Simulation summary

According to r2SCAN meta-GGA, PrAg2Cd (Fm-3m, No. 225) has a heat of formation of -0.28 eV atom⁻¹. At the r2SCAN meta-GGA level, TeO2 (P3221, No. 154) shows a heat of formation of -1.05 eV atom⁻¹. Experimentally, TeO2 (P41212) has a formation enthalpy of -323.3 kJ/mol (298 K, Barin thermochemical tables). According to r2SCAN+rVV10, LuPo (Fm-3m, No. 225) has a heat of formation of -0.83 eV atom⁻¹. According to r2SCAN meta-GGA, Ti4Mo3Zn (P4/mmm, No. 123) has a heat of formation of -0.10 eV atom⁻¹. At the r2SCAN meta-GGA level, Ba2PdO4 (I4/mmm, No. 139) shows a heat of formation of -1.98 eV atom⁻¹. According to r2SCAN meta-GGA, Li2SrAl4 (R-3m, No. 166) has a heat of formation of -0.20 eV atom⁻¹. According to r2SCAN meta-GGA, Ni2AlSi (Fm-3m, No. 225) has a heat of formation of -0.54 eV atom⁻¹. At the r2SCAN+rVV10 level, AuSbTe (P3m1, No. 156) shows a heat of formation of -0.08 eV atom⁻¹.